WC gives V$_2$Ni$_2$PtPd (Pmm2, #25) ((100) plane strained biaxially by -1.5%) an atomic volume of 12.4 Å³ per atom.
PET-OMAD-S (machine-learned potential) predicts that Sc$_2$O$_2$Se (P$\bar{3}$m1, #164) has an atomic volume of 14.0 Å³ per atom.
mBEEF predicts that CsRbLiAlH$_6$ (P3m1, #156) has an atomic volume of 16.4 Å³ per atom.
PBEsol gives BaSrHgSb$_2$ (Cmc2$_1$, #36) an atomic volume of 33.9 Å³ per atom.
MACE-MPA-0 (machine-learned potential) predicts that Pb6CdSe7 (I4/mmm) (-0.5% biaxial strain in the (110) plane) has an atomic volume of 29.1 Å³ per atom.
HSE12+SOC gives CaRuZn2 (P4/mmm) an atomic volume of 17.4 Å³ per atom.
BEEF-vdW predicts that ZnTe (zinc telluride) (P6$_4$22, #181) ((11$\bar{2}$0) plane strained biaxially by +2.4%) has an atomic volume of 28.3 Å³ per atom. As measured, unstrained ZnTe (F-43m) has a volume of 28.22 Å³/atom (diffraction).
HISS gives PbSc$_2$SnO$_6$ (R3, #146) an atomic volume of 12.9 Å³ per atom.
vdW-DF-C09 predicts that NbVMn$_2$ (Fm$\bar{3}$m, #225) has an atomic volume of 12.8 Å³ per atom.
LDA gives CdTlCl (P4/nmm) an atomic volume of 26.6 Å³ per atom.
r2SCAN predicts that ordered ZnS$_{0.6}$Te$_{0.4}$ (I$\bar{4}$m2, #119) has an atomic volume of 22.9 Å³ per atom.
r2SCAN predicts that alpha-ZnP2 (P43212) (+2% biaxial strain in the (001) plane) has an atomic volume of 20.2 Å³ per atom. Experimentally, unstrained ZnP2 (P43212) has a volume of 19.82 Å³/atom (diffraction).
PET-OMAD-S (machine-learned potential) predicts that Sc$_6$Ga$_2$N (Fm$\bar{3}$m, #225) has an atomic volume of 18.3 Å³ per atom.
r2SCAN predicts that Y$_2$ScInN$_4$ (Pmm2, #25) has an atomic volume of 13.4 Å³ per atom.
r2SCAN predicts that TiAlSi (P$\bar{6}$2m, #189) has an atomic volume of 14.9 Å³ per atom.
MACE-MPA-0 (machine-learned potential) gives MgAg$_2$SnSSe$_3$ (Cm, #8) an atomic volume of 27.4 Å³ per atom.